First-principles data

Calculations on Bi2Ge3O9 (P63/m) with r2SCAN yield a volume of 15 Å³/atom. Measurements on it find a volume of 14.86 Å³/atom (diffraction). Calculations on GaAl (P3m1) with r2SCAN+rVV10 yield a volume of 17 Å³/atom. Calculations on Ta2RuPtSn2 (P-4m2, No. 115) with r2SCAN yield a volume of 20 Å³/atom. Calculations on Li2PbMoO6 (R3) with r2SCAN+rVV10 yield a volume of 11 Å³/atom. Calculations on Bi2CoAlO6 (R3, No. 146) with r2SCAN+U yield a volume of 11 Å³/atom. With r2SCAN+rVV10, we obtain for thallium nitrite (Amm2, No. 38) a volume of 16 Å³/atom. With r2SCAN, we obtain for Li2Ca3S4 (P63mc, No. 186) a volume of 21 Å³/atom. Calculations on Na2Ba4V2O9(O2) (P-1, No. 2) with r2SCANh yield a volume of 17 Å³/atom. Calculations on HgSeSO7 (Pc) with HSE06+D3 yield a volume of 14 Å³/atom. With r2SCAN+rVV10, we obtain for wolframite-type magnesium molybdate a volume of 11 Å³/atom. Experiment gives MgMoO4 (C2/m) a volume of 13.23 Å³/atom (293 K, diffraction). Calculations on Li3O(OH) (Ima2) with rev-vdW-DF2 yield a volume of 8 Å³/atom. Calculations on YBi2O4I (P4/mmm) with r2SCAN+D4 yield a volume of 18 Å³/atom. Experiment gives it a volume of 18.14 Å³/atom (diffraction). Calculations on LiVSe2 (P63/mmc, No. 194) with r2SCAN+rVV10 yield a volume of 18 Å³/atom. With r2SCAN, we obtain for Heusler Rh2TiSn a volume of 16 Å³/atom. Calculations on K2CuIrCl6 (R-3, No. 148) with rev-vdW-DF2 yield a volume of 22 Å³/atom. Calculations on K2AgP (Cmcm, No. 63) with r2SCAN+rVV10 yield a volume of 27 Å³/atom. Experiment gives it a volume of 28.14 Å³/atom (diffraction).